Simulation summary

- hexagonal HgS (P6<sub>3</sub>mc): HSE06 computed band gap 0.5 eV [expt.: HgS (P3121): band gap = 2.1 eV (red form)]
- SnSiO4 (P-421m): HSE06@PBE computed band gap 3.6 eV
- MgCdHgS3 (P3m1): revPBE computed band gap 0.8 eV
- Ta3W2C5 (C2/m): WC computed band gap 0.0 eV
- hexagonal MoGeC<sub>2</sub> (P6<sub>3</sub>mc), at p = 6 GPa: AM05 computed band gap 0.0 eV
- tetragonal In<sub>2</sub>AsBi (P-4m2): r²SCAN computed band gap 0.0 eV
- cubic ordered Ba<sub>0.75</sub>Sr<sub>0.25</sub>O (Pm-3m), strained +1.5% in shear between [110] and [001]: PBE0@PBE computed band gap 4.4 eV
- rhombohedral GaAlO<sub>3</sub> (R3): HSE06@PBE computed band gap 5.4 eV [expt.: GaAlO3 (alloy, R-3c): band gap = 6.45 eV (film, XPS energy-loss onset)]
- trigonal ordered Sn<sub>0.125</sub>Ge<sub>0.25</sub>Si<sub>0.625</sub> (P3m1), biaxial ε<sub>∥</sub> = -0.8%, (0001) plane: PBEsol computed band gap 0.0 eV
- HfZrO4 (P-4m2), +1.6% uniaxial strain along [110], other dimensions held: HSE06@PBE computed band gap 6.1 eV
- PbGeO2Te (I4mm), on the lattice of PbSnO2Te: r2SCAN+rVV10 computed band gap 0.0 eV
- rhombohedral BaMgC<sub>2</sub>O<sub>6</sub> (R-3c), at p = 4 GPa: PBEsol computed band gap 4.4 eV